Simulation summary

1. Cu₂GeP₂ in No. 122, using the Cu₂SiP₂ cell parameters: DFT (PBEsol) reflectance at 589 nm 50.85 %, refractive index at 589 nm 5.383, extinction coefficient at 589 nm 1.752, refractive index at 193 nm 1.555, extinction coefficient at 193 nm 2.468
2. WMo₂S₃Se₃ in No. 8: HISS+SOC computed smallest direct gap 1.833 eV
3. C6H6BrN in P21/m: r2SCAN+D3(BJ) (remark: doubtful: two programs disagree under rVV10) lattice constant b 6.457 Å [lab value: a = 6.189, b = 6.614, c = 7.835 Å (single crystal, 120 K, single-crystal X-ray diffraction, on the paper's own axes)]
4. CsYHgSe₃ in No. 63, [010] axis strained uniaxially by +1.5%: TASK computed smallest direct gap 2.468 eV [lab value: unstrained CsYHgSe3 (orthorhombic, Cmcm): band gap = 2.54 eV (single crystal, (001) face, measured on (001) crystal face)]
5. Sc3Al2N5 in I-4m2: DFT (PBEsol) hole mass (harmonic mean over directions) 1.775 m_e
6. MgY₂Ni₄Sn₃ in No. 115: OFR2 (remark: doubtful: it includes the strain energy of another functional's geometry) formation energy -0.48 eV/atom
7. Fe₂Co in No. 164: HSE06 hybrid DFT computed band gap 0.00 eV
8. Ti₂V₃Mo in No. 166: TM volume 15.2 Å³/atom